With r2SCAN meta-GGA, we obtain for Tl2TiW3O12 (space group C2) a V/N of 15.2 Å3/atom.
With r2SCAN meta-GGA, we obtain for Au2SrF8 (space group I-4) a V/N of 15.2 Å3/atom.
With r2SCAN meta-GGA, we obtain for Li2PuAu2Sb2 (space group R-3m) a V/N of 21.0 Å3/atom.
Calculations on IrRhRuTa (space group Pmmm) with r2SCAN meta-GGA yield a V/N of 14.6 Å3/atom.
Calculations on Tl3NiMn2Cl9 (space group P-3m1) with r2SCAN+U yield a V/N of 24.4 Å3/atom.
With r2SCAN+rVV10, we obtain for C12H8CdN4O2 (space group P21/c) a V/N of 10.8 Å3/atom.
Calculations on PaCe3Li4Se8 (space group R-3m) with r2SCAN meta-GGA yield a V/N of 25.1 Å3/atom.
Calculations on SnGa5In5 (space group P-6m2) with r2SCAN meta-GGA yield a V/N of 23.3 Å3/atom.
With r2SCAN meta-GGA, we obtain for NpPaLi2N4 (space group I-4m2) a V/N of 13.5 Å3/atom.
Calculations on PdCo2Ti5Zr2 (space group P4/mbm) with r2SCAN meta-GGA yield a V/N of 16.6 Å3/atom.
Calculations on Au5PtMg6 (space group Immm) with r2SCAN meta-GGA yield a V/N of 17.1 Å3/atom.
Calculations on Ga4Ni2LaCa (space group Amm2) with r2SCAN meta-GGA yield a V/N of 18.8 Å3/atom.
Calculations on K2CsSbF6 (space group R3) with r2SCAN meta-GGA yield a V/N of 20.4 Å3/atom.
With r2SCAN+U, we obtain for KCr(C2O4)2·2H2O (space group C2/m) a V/N of 11.7 Å3/atom. Experiment gives it a volume of 11.79 Å³/atom (298 K, diffraction).
With r2SCAN meta-GGA, we obtain for Ag5Au6 (space group C2/m) a V/N of 18.1 Å3/atom.
Calculations on RuMnSi2 (space group P4/mmm) with r2SCAN meta-GGA yield a V/N of 11.5 Å3/atom.